Simulation summary

compound	symmetry	system	method	calculated VBM–CBM gap [eV]	observed
beta-TaNO	P21/c	-4.5% biaxial strain in the (001) plane, other dimensions held	DFT (PBE)	1.72	unstrained TaNO (P21/c): band gap 2.5 eV (approximate value)
ZnNiPdCu	F$\bar{4}$3m	-	r²SCAN+rVV10	0.00	-
In$_{2}$Ag	I4/mmm	initial structure: I4/mmm	rev-vdW-DF2	0.00	In2Ag (C16, I4/mcm): band gap 0 eV (a metal, no gap)
ZnMg$_{2}$O$_{3}$	P$\bar{3}$m1	-	r²SCAN+rVV10	2.76	-
half-Heusler SnPdTi	-	-	optB88-vdW	0.52	-
ordered Sn$_{0.125}$Ge$_{0.125}$Si$_{0.75}$	P$\bar{4}$2m	-	GW (G0W0@PBE)	0.55	-
AlB2-type YB$_{2}$	P6/mmm	uniaxial [11$\bar{2}$0] strain of -3%, laterally clamped	DFT-LDA	0.00	unstrained YB2 (P6/mmm): band gap 0 eV (metallic, no gap)
Cd5ZnO6	P-3m1	at 10 GPa	RPBE+D3	0.00	Cd5ZnO6 (alloy, Fm-3m): band gap 1.09 eV (film, ARPES)
ordered In$_{0.4}$Ga$_{0.6}$As	Imm2	-	TASK	1.01	In0.4Ga0.6As (alloy, F-43m): band gap 0.9 eV (polycrystal, direct, n-type, extrapolated to 0 K, optical absorption)
ordered Mg$_{0.5}$Zn$_{0.5}$O	Pmc2$_{1}$	-1.6% uniaxial strain parallel to [100]	DFT-LDA	2.03	Mg0.5Zn0.5O (alloy): band gap 4.5 eV (film)
Ge4SSe2Te	Pm	-1% biaxial strain in the (001) plane	LDA+SOC	0.34	-
fluorite-type CoSi$_{2}$	Fm$\bar{3}$m	-	DFT (PBE)	0.00	-